Fe2In3 in P-3m1, #164, (0001) in-plane biaxial strain of +2% by WC -> cell volume per atom 19.3 Å³ per atom
Ga2S2Te in I4_1md, #109 by r²SCAN -> cell volume per atom 26.0 Å³ per atom
AgAu2CuIn2 in P3m1, #156 by RPA@r²SCAN -> heat of formation -0.05 eV atom⁻¹
VPtS3Se in Pm, #6 by r²SCAN+rVV10 -> heat of formation -0.72 eV atom⁻¹
K4Au2PBi in Amm2, #38, +1% [100] uniaxial strain by GGA-PBEsol -> ΔE vs. the undeformed cell 0.082 meV per atom, σ_uniaxial (tensile > 0) 0.099 GPa
C2H4N4 in P2_1/c, #14 by HSE06+D3(BJ) -> cell volume per atom 10.5 Å³ per atom; vs experiment: volume = 10.71 Å³/atom (200 K, diffraction)
SbBPAs in R3m, #160 by M06-SX -> calculated energy gap 0.00 eV
CaCuCl6 in R-3 by SevenNet-0 (machine-learned potential) -> cell volume per atom 24.8 Å³ per atom
CaAu2GeS2Se2 in P2_12_12, #18 by r²SCAN -> effective mass of electrons 0.37 m_0
InGaTe2 in P3m1, #156 by r²SCAN -> reciprocal of the direction-averaged inverse hole effective mass 0.216 m_0
CrNi3Se2S2 in Cmm2, #35 by HISS -> cell volume per atom 18.0 Å³ per atom
V4Rh4As3P in Pm, #6 by PET-OMat-S (machine-learned potential) (remark: without LO-TO splitting) -> highest Γ-point phonon frequency 391 cm-1
Mo5Ni in C2/m, #12 by r²SCAN+rVV10 (remark: doubtful: it includes the strain energy of another functional's geometry) -> heat of formation 0.28 eV atom⁻¹
TiTaRe3 in Fmm2, #42, (001) in-plane biaxial strain of -1.2% by r²SCAN -> unit cell dimension a 3.088 Å, length of lattice vector b 4.466 Å, unit cell dimension c 22.12 Å, mass per unit volume 17.15 g/cm^3, mean nearest-neighbor separation 2.675 Å, shortest Ta nearest-neighbour distance 2.715 Å
Bi2WO6 in Aea2, +2% biaxial strain in the (100) plane, other dimensions held by GGA-PBEsol -> reciprocal of the direction-averaged inverse hole effective mass 3.277 m_0, ΔE vs. the undeformed cell 4.960 meV per atom, average in-plane stress (tensile positive) 2.707 GPa
FeCoGa in I4mm, #107 by SevenNet-0 (machine-learned potential) (remark: doubtful: it relaxed to a cell whose proportions differ from the given one's by over 8%) -> heat of formation -0.18 eV atom⁻¹